Computed values

Crystal & Space group & System & Method & Remark & Result & measured \\
\hline
Hf3SSe3Te2 & Cm & - & MACE-MPA-0 (machine-learned potential) & doubtful: it includes the strain energy of another functional's geometry & formation energy -1.21 eV per atom & - \\
KBaAs & P$\bar{6}$2m & - & PBEsol & - & C$_{13}$ 15.45 GPa; C$_{33}$ 53.13 GPa; C$_{44}$ 15.25 GPa; polycrystalline Poisson's ratio ν (Hill average) 0.277; longitudinal sound velocity v$_{l}$ (polycrystalline) 3.361 km s⁻¹; S-wave velocity of the polycrystalline material 1.866 km s⁻¹ & - \\
beta-FeSi$_{2}$ & - & ε$_{biax}$ = +3% in the (100) plane & PET-MAD-S 1.6 (machine-learned potential) & - & V/N 12.7 Å3/atom & unstrained FeSi2 (Cmce): volume 12.54 Å³/atom (diffraction) \\
TiSi$_{2}$C$_{3}$ & Cmc2$_{1}$ & - & PBEsol+DMFT & - & largest local d moment surviving at long times in the paramagnet 0.049 Bohr magnetons; maximum short-time (τ = 0) d-shell moment 1.447 Bohr magnetons & - \\
HfVS3Te & P3m1 & - & r2SCAN+SOC & - & magnetic moment 0.22 Bohr magnetons per atom & - \\
Sr$_{4}$Zr$_{3}$O$_{10}$ & I4/mmm & - & r2SCAN & - & electron effective mass m* 0.54 m0 & - \\
LaPbBi$_{2}$ & P4/mmm & - & r2SCAN & - & C$_{44}$ 29.56 GPa; polycrystalline Poisson's ratio ν (Hill average) 0.379; longitudinal sound velocity v$_{l}$ (polycrystalline) 2.641 km s⁻¹; S-wave velocity of the polycrystalline material 1.165 km s⁻¹; Debye temperature from elastic constants 124.3 K & - \\
Ni$_{3}$Al$_{2}$ & P4/mbm & under 6 GPa pressure & LDA & - & density of states N(E) averaged over approximately E$_{F}$ ± 0.2 eV 0.538 states/eV per atom & - \\
Ta$_{2}$Ni$_{2}$Au & P4/mbm & - & EAM (force field) & - & V/N 15.0 Å3/atom & - \\
ZrIr$_{6}$Al & P4/mmm & +1% strain applied along the [001] axis & r2SCAN & - & V/N 14.8 Å3/atom & - \\
NbW$_{3}$Se$_{5}$Te$_{3}$ & P3m1 & -3% strain applied along the [0001] axis & rVV10 & - & theoretical energy band gap 0.00 eV & - \\
Ba$_{4}$Bi$_{2}$S & I4/mmm & under 1.5 GPa pressure & PBEsol & - & V/N 41.2 Å3/atom & - \\